DFT results

At the PBE+D3(BJ) level, ordered Ge1.5Si1.5N4 [No. 9] shows an electron band mass of 0.41 mₑ.
In experiments on Ag3Sn (Pmmn), the band gap is 0 eV (a metal, no gap). According to LAK, Ag3Sn [No. 225] has a theoretical energy gap of 0.0 eV.
According to PBEsol, ordered Hf0.4Zr0.2Ti0.4N [No. 44] (biaxial ε∥ = +2%, (001) plane) has a longest Hf bond length in the first coordination shell of 2.253 angstrom and a strain component in the direction normal to (001) of -1.341 %.
Experimentally, unstrained K2GeF6 (P-3m1) has a volume of 14.13 Å³/atom (diffraction). At the r2SCAN level, trigonal K2GeF6 (uniaxial [0001] strain of -1%) shows a mean atomic volume of 14 A^3/atom.
According to PBE, a sheet of Ti2Sn2WSe10 has a workfunction of 5.4 eV.
At the PBE level, HfZrS3O [No. 38] shows a mean atomic volume of 20 A^3/atom.
According to r2SCAN, RuPdGe [No. 129] has a theoretical density of 10.12 g/cm3, an average nearest-neighbor distance of 2.451 angstrom, a unit-cell parameter a of 3.811 angstrom, a c-axis length of 6.329 angstrom and an average Ru-site bond length (12 nearest neighbors) of 2.723 angstrom.
As measured, AlSb (F-43m) has a smallest direct gap of 2.2 eV (Gamma-point gap). At the HSE06 level, AlSb [F-43m] shows a theoretical min. direct gap of 1.993 eV.
According to PET-OMat-S (machine-learned potential), ordered InTe0.5S0.5 [No. 46] has a lowest optical-branch frequency at the BZ center (negative for an imaginary mode) of -33.27 cm-1.
At the CHGNet 0.3.0 (machine-learned potential) level, CuPt-ordered In0.5Ga0.5P [No. 160] shows a lowest optical-branch frequency at the BZ center (negative for an imaginary mode) of 48.30 cm-1.
According to MACE-MPA-0 (machine-learned potential), sudburyite (PdSb) [P63/mmc] (+4.5% biaxial strain in the (10-10) plane, other dimensions held) has a lowest optical-branch frequency at the BZ center (negative for an imaginary mode) of 52.25 cm-1.
Experiment gives Te (P3121) a volume of 33.99 Å³/atom (diffraction). At the LAK level, trigonal Te [P3121] (remark: doubtful: it relaxed to a cell whose proportions differ from the given one's by over 8%) shows a mean atomic volume of 42 A^3/atom.
According to LDA, ordered CdS0.25Se0.5Te0.25 [No. 156] ((0001) in-plane biaxial strain of +1.5%, no out-of-plane cell relaxation) has a theoretical energy gap of 0.0 eV.
At the PBE+U level, Li5Co2Fe5O12 [No. 5] shows a unit-cell parameter a of 5.204 angstrom, a lattice parameter b of 8.917 angstrom, a c-axis length of 9.848 angstrom and a β (conventional cell) of 99.70 °.
At the PBEsol level, Y2InGaO6 [P-6m2] (+2% biaxial strain in the (0001) plane) shows a strain component in the direction normal to (0001) of -2.283 %.
According to r2SCAN, BaSnHf2O6 [No. 123] has a formation energy of -3.2 eV atom⁻¹.
At the PBE level, NaZnSb [No. 129] shows an electronic density of states near the Fermi level (within about 0.2 eV) of 0.099 states/eV per atom.
At the PBE+D3(BJ) level, arsenolamprite (As) (uniaxial [001] strain of +3%) shows a longest As bond length in the first coordination shell of 2.506 angstrom and a strain averaged over the two transverse directions of -0.591 %.
When WP (Pnma) is measured, the volume is 14.39 Å³/atom (diffraction). According to PET-OMat-S (machine-learned potential), WP [No. 225] has a mean atomic volume of 15 A^3/atom.
When Pb2BiVO6 (Pc) is measured, the volume is 16.36 Å³/atom (diffraction). At the PBEsol level, Pb2BiVO6 [No. 123] (remark: not the ground state) shows a mean atomic volume of 14 A^3/atom.
At the PET-OMat-S (machine-learned potential) level, B2 NiMn shows a G_VRH of 49.12 GPa, a VRH-averaged elastic modulus E of 133.8 GPa, a C11 of 184.2 GPa, a C12 of 149.9 GPa, a C13 of 151.7 GPa and a C33 of 182.8 GPa.
According to HSE06+D3(BJ), Mg2CdHg3O6 [No. 146] (biaxial ε∥ = +2%, (0001) plane) has a theoretical energy gap of 0.7 eV.
According to r2SCAN+D3(BJ), Si2CGe [No. 160] (uniaxial [0001] strain of +1%) has a theoretical energy gap of 0.0 eV.
At the r2SCAN+D3(BJ) level, cubic perovskite CsCdF3 shows an electron band mass of 0.42 mₑ.
At the PBEsol level, Y3Si2Cl [No. 164] shows a formation energy of -1.0 eV atom⁻¹.
At the PBEsol level, ordered In0.6Ga0.4P [No. 160] shows a formation energy of -0.2 eV atom⁻¹.
At the MACE-MPA-0 (machine-learned potential) level, a nanosheet of SnI2 (remark: without LO-TO splitting) shows a highest Γ-point phonon frequency of 142 cm-1.
At the r2SCAN level, o-HfO2 [No. 29] (at 2.5 GPa) shows a longest O bond length in the first coordination shell of 2.214 angstrom and a volumetric change of -1.056 %.
At the PBE level, Pt3Se4Te2 [No. 12] (at 1.5 GPa) shows a mean atomic volume of 22 A^3/atom.
At the GFN1-xTB (tight binding) level, ordered Nb0.5Ta0.5MoS4 [No. 187] (at 4 GPa) shows an electronic density of states near the Fermi level (within about 0.4 eV) of 0.442 states/eV per atom.
At the LDA level, Cd3Sc2SiO8 [No. 8] shows a mean atomic volume of 12 A^3/atom.
In experiments on TaV2 (Fd-3m), the volume is 15.29 Å³/atom (diffraction). At the PBE level, C15 TaV2 [Fd-3m] shows a mean atomic volume of 15 A^3/atom.